| crystal | space group | case | experiment | functional | remark | result |
|---|---|---|---|---|---|---|
| trigonal Se | No. 154 | - | volume = 26.10 Å³/atom (diffraction) | LDA | - | volume 23.0 Å³ per atom |
| GeSi3 | P2/m | -1.6% biaxial strain in the (100) plane | - | r2SCAN | - | lowest optical phonon at the zone centre (negative if imaginary) 87.32 cm⁻¹ |
| TaHfSi2 | No. 47 | - | - | PBEsol | - | volume 16.2 Å³ per atom |
| HfBaS3 | No. 140 | - | - | r2SCAN | - | mean electron effective mass 0.35 electron masses |
| GaN | No. 194 | - | GaN (P63mc): electronic permittivity = 5.3 | r2SCAN | - | mean electronic relative permittivity 7.795 |
| Sn2Cs2Cl3Br3 | No. 115 | - | CsSnCl1.5Br1.5 (alloy, Pm-3m): band gap = 2.26 eV (diffuse reflectance) | HSE06 | - | calculated smallest direct gap 1.490 eV |
| monoclinic LaTaO4 | P21/c | - | - | MS2 | - | calculated smallest direct gap 3.763 eV |
| WV2C3 | No. 139 | - | - | MACE-MPA-0 (machine-learned potential) | - | shear modulus (Hill average) 152.1 GPa; Young's modulus (Hill average) 395.9 GPa; elastic constant C11 546.6 GPa; elastic constant C12 289.3 GPa; elastic constant C13 173.6 GPa; elastic constant C33 625.9 GPa |
| Ge2CoZnS4 | No. 123 | - | - | optB86b-vdW | - | density of states within about 0.2 eV of the Fermi level 0.490 states/eV per atom; spin polarisation near the Fermi level -48.59 % |
| V2LiRb3O7 | No. 20 | - | - | PBE+U | - | formation energy -2.40 eV per atom |
| Bi2Te3 | - | 2D sheet, +2% biaxial strain in its plane | - | PBE | without LO-TO splitting | highest zone-center phonon frequency 134 cm⁻¹ |
| Mo3NbN4 | No. 12 | -1% biaxial strain in the (010) plane | - | PET-MAD-S 1.6 (machine-learned potential) | - | energy relative to the unstrained cell 3.366 meV/atom; mean in-plane stress, positive in tension -5.305 GPa |
| ScFeLa2O6 | No. 148 | - | - | r2SCAN | not the ground state | largest spin moment on one atom 4.116 μB |
| RuTiSr2O6 | No. 123 | +1.2% biaxial strain in the (100) plane | - | r2SCAN | - | density of states within about 0.2 eV of the Fermi level 0.133 states/eV per atom; spin polarisation near the Fermi level -85.42 %; largest spin moment on one atom 1.427 μB; energy relative to the unstrained cell 4.009 meV/atom; mean in-plane stress, positive in tension 4.689 GPa |
| PbCdSnH2 | P3m1 | - | - | r2SCAN | without LO-TO splitting | highest zone-center phonon frequency 1553 cm⁻¹ |
| RbFeHfF7 | Cmcm | - | - | PBE+U | - | formation energy -3.54 eV per atom |
| GaS | - | sheet | - | LDA | - | lowest optical phonon at the zone centre (negative if imaginary) 69.45 cm⁻¹ |
| MoW2NbS8 | No. 187 | - | - | GFN1-xTB (tight binding) | - | density of states within about 0.4 eV of the Fermi level 0.241 states/eV per atom; shear modulus (Hill average) 27.14 GPa; Young's modulus (Hill average) 70.51 GPa; elastic constant C11 167.4 GPa; elastic constant C12 40.54 GPa; elastic constant C13 14.14 GPa |
| B2 CoAl | Pm-3m | - | - | vdW-DF-cx | doubtful | mean Fermi velocity 3.161 10⁵ m/s |
| fluorite-type In2Pt | - | - | volume = 21.37 Å³/atom (diffraction) | PBEsol | - | volume 21.4 Å³ per atom |
| Sc2YN3 | No. 71 | - | - | SCAN | - | calculated smallest direct gap 0.990 eV |
| TiAl2PbO6 | No. 155 | at 6 GPa | - | r²SCAN+rVV10 | - | volume 9.8 Å³ per atom |
| ZnPbSSe | No. 156 | +0.75% uniaxial strain along [1-100] | - | PBE+D3(BJ) | - | volume 25.3 Å³ per atom |
| Cd2AsCl | No. 187 | - | - | PBEsol | - | formation energy -0.25 eV per atom |
| CdPbTe2 | No. 156 | - | - | HSE06@PBE | - | calculated smallest direct gap 1.913 eV |
| RuCoNi2B4 | Pm | - | - | SevenNet-l3i5 (machine-learned potential) | - | shear modulus (Hill average) 69.00 GPa; Young's modulus (Hill average) 191.1 GPa; Poisson's ratio (Hill average) 0.385; longitudinal speed of sound in a polycrystal 6.889 km/s; transverse speed of sound in a polycrystal 2.982 km/s; elastic Debye temperature 490.0 K |
| Ba3MgSn4O12 | Pmm2 | - | - | HSE06@PBE | - | calculated smallest direct gap 2.776 eV |
| TaSbO5 | No. 107 | - | - | HSE06 | - | calculated band gap 3.71 eV |
| hcp Al | - | -2.4% biaxial strain in the (0001) plane | - | SevenNet-l3i5 (machine-learned potential) | - | lowest optical phonon at the zone centre (negative if imaginary) 126.6 cm⁻¹ |
| cubic perovskite PbSnO3 | Pm-3m | - | - | PBE | - | formation energy -1.28 eV per atom |
| CoSb6Te2 | No. 189 | at 1 GPa | - | LDA | - | change in volume -1.776 % |
| Li4Ag3InS4 | No. 215 | - | - | PBE | - | volume 19.7 Å³ per atom |